Simulation summary

1. LiPd7 (space group Fm-3m), Cu substituting for Li, 1 in 4: DFT (PBEsol) (remark: doubtful) density of states within about 0.4 eV of the Fermi level 1.177 states/eV per atom
2. trigonal Bi1 Ga1 In2 P2 (space group P3m1, no. 156): DFT (PBEsol) density of states within about 0.4 eV of the Fermi level 0.066 states/eV per atom
3. orthorhombic Al1 Cu1 Ni2 (space group Pmm2, no. 25): DFT (r2SCAN) density of states within about 0.4 eV of the Fermi level 0.590 states/eV per atom
4. CaMg14Mn (space group Amm2): DFT (r2SCAN) density of states within about 0.4 eV of the Fermi level 0.439 states/eV per atom, spin polarisation near the Fermi level -9.58 %, largest spin moment on one atom 4.119 μB
5. monoclinic C4 Hf1 Nb1 Ta2 (space group P2/m, no. 10), neutral hafnium-on-tantalum antisite defect (HfTa) (site 2 of 2), 32-atom simulation cell: DFT (PBEsol) density of states within about 0.4 eV of the Fermi level 0.296 states/eV per atom
6. rhombohedral ordered Si₀.₅Ge₀.₃Sn₀.₂ (space group R3m, no. 160): DFT (PBE) density of states within about 0.4 eV of the Fermi level 0.077 states/eV per atom
7. orthorhombic Si8 Ta1 W3 (space group Fmmm, no. 69), gallium incorporated on the silicon sublattice (GaSi) (next to 5 Si and 5 W), 1 of 16 replaced: DFT (PBE) density of states within about 0.4 eV of the Fermi level 0.258 states/eV per atom
8. hexagonal N4 Ta3 W1 (space group P-6m2, no. 187), neutral missing tantalum atom (VTa) (site 1 of 2), 32-atom simulation cell: DFT (r2SCAN) density of states within about 0.4 eV of the Fermi level 0.207 states/eV per atom
9. orthorhombic Nb2 Ta1 W2 Zr1 (space group Pmma, no. 51): DFT (LDA) density of states within about 0.4 eV of the Fermi level 0.602 states/eV per atom
10. rhombohedral Au2 Ba3 (space group R-3, no. 148), neutral carbon in an interstitial position (Cᵢ), 30-atom simulation cell: DFT (PBE) density of states within about 0.4 eV of the Fermi level 0.738 states/eV per atom
11. rhombohedral Mg1 Sb2 Sn1 (space group R3m, no. 160), copper incorporated on the magnesium sublattice (CuMg), doped with 25% copper: DFT (r2SCAN) density of states within about 0.4 eV of the Fermi level 0.252 states/eV per atom
12. Cd3MgSe4 (space group R-3m), neutral Se vacancy (next to 6 Cd), 32-atom cell: optB86b-vdW density of states within about 0.4 eV of the Fermi level 0.123 states/eV per atom
13. PtSSe (space group P3m1), P substituting for Se (site 3 of 4), 1 in 12: r²SCAN+rVV10 (remark: doubtful: the average over energy may be far from the value at the Fermi level itself, and can even change the other way) density of states within about 0.4 eV of the Fermi level 0.166 states/eV per atom
14. α-tungsten monoboride (space group I4₁/amd, no. 141), (110) slab, 4.4 Å thick film: DFT (LDA) density of states within about 0.4 eV of the Fermi level 0.447 states/eV per atom
15. AgAu (space group R-3m), Cu substituting for Ag, 1 in 16: optB88-vdW density of states within about 0.4 eV of the Fermi level 0.264 states/eV per atom
16. Ti8C5 (space group R-3m), O substituting for C (site 2 of 3), 1 in 10: DFT (r2SCAN) density of states within about 0.4 eV of the Fermi level 0.444 states/eV per atom
17. 2H-BaCoO3 (space group P63/mmc): revTPSS density of states within about 0.4 eV of the Fermi level 0.412 states/eV per atom, spin polarisation near the Fermi level -82.83 %, largest spin moment on one atom 0.778 μB; vs observed: ordered moment 0.53 μB (hexagonal, chains of face-sharing CoO6 octahedra, for Co, neutron powder diffraction)
18. Hf2Zr3MoN6 (space group Pm): DFT (PBEsol) density of states within about 0.4 eV of the Fermi level 0.375 states/eV per atom
19. hcp titanium: PBE+rVV10L density of states within about 0.4 eV of the Fermi level 1.263 states/eV per atom
20. monoclinic B1 C3 Nb6 (space group C2, no. 5), neutral boron-on-carbon antisite defect (BC) (next to 1 C and 8 Nb), 30-atom simulation cell: DFT (PBEsol) density of states within about 0.4 eV of the Fermi level 0.390 states/eV per atom
21. RuFe2Pt (space group P4/mmm), Ag substituting for Ru, 1 in 8: DFT (PBEsol) density of states within about 0.4 eV of the Fermi level 1.014 states/eV per atom, net spin moment of the cell 0.002 μB, largest spin moment on one atom 2.578 μB
22. hexagonal niobium disilicide, vanadium incorporated on the niobium sublattice, doped with 11.1% vanadium: rev-vdW-DF2 density of states within about 0.4 eV of the Fermi level 0.342 states/eV per atom
23. orthorhombic As2 S2 Sc2 Zr1 (space group Pmmm, no. 47): DFT (LDA) density of states within about 0.4 eV of the Fermi level 0.364 states/eV per atom
24. trigonal Pd1 Se1 Te1 (space group P3m1, no. 156): rSCAN density of states within about 0.4 eV of the Fermi level 0.450 states/eV per atom
25. Zr4NbC3N2 (space group Imm2): DFT (r2SCAN) density of states within about 0.4 eV of the Fermi level 0.278 states/eV per atom
26. rhombohedral ordered FeCo₂In₀.₅Al₀.₅ (space group R-3m, no. 166), chromium incorporated on the iron sublattice (CrFe), doped with 25% chromium: DFT (PBEsol) (remark: doubtful: the average over energy may be far from the value at the Fermi level itself, and can even change the other way) density of states within about 0.4 eV of the Fermi level 0.621 states/eV per atom, spin polarisation near the Fermi level 20.24 %
27. tetragonal Hg1 In1 Pt1 (space group P4₂/mmc, no. 131): DFT (PBE) (remark: doubtful: the k-mesh, or the interpolation on it, may be too coarse) density of states within about 0.4 eV of the Fermi level 0.414 states/eV per atom
28. trigonal N1 Nb1 Ta1 (space group P31m, no. 157), carbon incorporated on the nitrogen sublattice (CN) (site 1 of 2), 1 of 9 replaced: DFT (PBEsol) density of states within about 0.4 eV of the Fermi level 0.363 states/eV per atom
29. monoclinic Ag2 Co1 Cu1 (space group Cm, no. 8), neutral missing copper atom (VCu) (next to 5 Ag, 2 Co and 5 Cu), 24-atom simulation cell: vdW-DF density of states within about 0.4 eV of the Fermi level 0.927 states/eV per atom, spin polarisation near the Fermi level -67.15 %, net spin moment of the cell 9.847 μB, largest spin moment on one atom 1.672 μB
30. CoNi3Si8 (space group Cmmm), As substituting for Si (next to 2 Co, 2 Ni and 6 Si), 12.5% As: DFT (PBEsol) density of states within about 0.4 eV of the Fermi level 0.289 states/eV per atom
31. rhombohedral Cu2 Ga1 Sr1 (space group R-3m, no. 166), cadmium incorporated on the gallium sublattice (CdGa), doped with 12.5% cadmium: DFT (PBEsol) density of states within about 0.4 eV of the Fermi level 0.456 states/eV per atom
32. monoclinic Al2 Co1 Ni1 (space group P2₁, no. 4), neutral aluminum-on-nickel antisite defect (AlNi), 32-atom simulation cell: DFT (r2SCAN) density of states within about 0.4 eV of the Fermi level 0.573 states/eV per atom